DFT results

GeHf₂SiSb₂ (P-4m2), using the GeNb₂SiSb₂ cell parameters by WC → electronic DOS in a window of about ±0.2 eV centered on the Fermi energy 0.311 states/eV per atom
PtMn₅ (Cmmm) by PBEsol+SOC (remark: doubtful) → total magnetic moment per atom 0.37 μB/atom
MgCd₅S₄Te₂ (P3m1) by DFT-HSE06 → calculated Eg^dir 0.775 eV
Ba₃B₂Ti₃O₁₂ (P-62m) by DFT-r2SCAN → mean atomic volume 12.8 Å³/atom; vs expt.: volume 13.03 Å³/atom (diffraction)
BiInO2S (P4mm), on the lattice of BiGaO2S by DFT (LDA) → ⟨ε∞⟩ 7.189, zero-frequency electronic refractive index (directional average) 2.681, birefringence Δn (ne − no) -0.348
CaPbC4N4S4 (C2) by DFT-r2SCAN → mean atomic volume 18.2 Å³/atom
InLa₂Si₂ (Immm) by PET-OMAD-S (machine-learned potential) → modulus of rigidity (Hill average) 34.64 GPa, Hill Young's modulus EH 89.04 GPa, Poisson's ratio νH in the Hill approximation 0.285, longitudinal wave speed cL in a polycrystal 4.312 km/s, aggregate shear-wave velocity VS 2.364 km/s, Debye temperature from elastic constants 271.9 K
wurtzite BP (P63mc) by r²SCAN+D3(BJ) → frequency of the lowest Γ-point optical mode (negative values denote imaginary frequencies) 223.4 1/cm, ⟨ε∞⟩ 8.674, zero-frequency electronic refractive index (directional average) 2.945, birefringence Δn (ne − no) 0.085; vs expt.: BP (F-43m): electronic permittivity 7.8 (300 K), refractive index 3 (at 632.8 nm, 298 K, Brewster angle)
NiPt₂Fe (P4/mmm), -1.5% [001] uniaxial strain by DFT-PBEsol (remark: without LO-TO splitting) → highest-frequency Γ mode without LO–TO splitting 240 1/cm
RuAg3 (P-6m2) by DFT-PBEsol → ΔEf 0.32 eV atom⁻¹
Mo3Ni2 (C2/m) by PET-OMat-S (machine-learned potential) → ΔEf 0.00 eV atom⁻¹
ScCdNi4 (F-43m), on the lattice of ScMnNi4 by DFT-PBEsol → electronic DOS in a window of about ±0.2 eV centered on the Fermi energy 0.652 states/eV per atom
AgLiS (Cmme) by DFT-r2SCAN → cell length a 5.963 Å, b lattice parameter 6.315 Å, lattice parameter c 6.065 Å, density 4.271 g cm⁻³, ⟨dNN⟩ 2.418 Å, average distance between Ag and its 2 nearest neighbours 2.396 Å
wurtzite GeC (P63mc) by GFN1-xTB (tight binding) → mean atomic volume 12.4 Å³/atom
Ni₅Mn (Cmmm), shear strain of +3.38% between the [100] and [010] directions by MEAM (force field) → E(ε) − E(0) 4.250 meV per atom, τ 3.615 GPa
Ag₂MgSiS₄ (I-4) by DFT-r2SCAN → harmonic average of the effective mass of holes over crystal directions 1.113 mₑ
Zr4AlSiN2 (P-6m2) by DFT (LDA) (remark: doubtful: it includes the strain energy of another functional's geometry) → ΔEf -1.48 eV atom⁻¹
Ni₃Co (R-3m), biaxial ε∥ = +0.8%, (0001) plane by DFT-PBEsol → calculated Eg 0.00 eV
WMo2VC4 (Pmm2) by DFT-r2SCAN → cell length a 2.891 Å, b lattice parameter 5.568 Å, lattice parameter c 5.015 Å, density 9.764 g cm⁻³, ⟨dNN⟩ 2.163 Å
Sc2SbAs (R-3m) by LAK → electronic DOS in a window of about ±0.2 eV centered on the Fermi energy 0.149 states/eV per atom
YRh2Sn (I4/mmm) by DFT-r2SCAN → frequency of the lowest Γ-point optical mode (negative values denote imaginary frequencies) 120.1 1/cm
In₆NbTiSc₄ (I4/mmm) by DFT-r2SCAN → spin polarization P close to the Fermi level 29.11 %, maximum spin magnetic moment on a single atom 0.499 μB
ordered GaP₀.₈As₀.₂ (R3m) by GFN1-xTB (tight binding) → mean atomic volume 22.8 Å³/atom
wurtzite aluminium nitride, biaxial ε∥ = -2.4%, (10-10) plane by DFT-HSE06 → calculated Eg 5.81 eV; vs expt.: unstrained AlN (P63mc): band gap 6.1 eV (direct)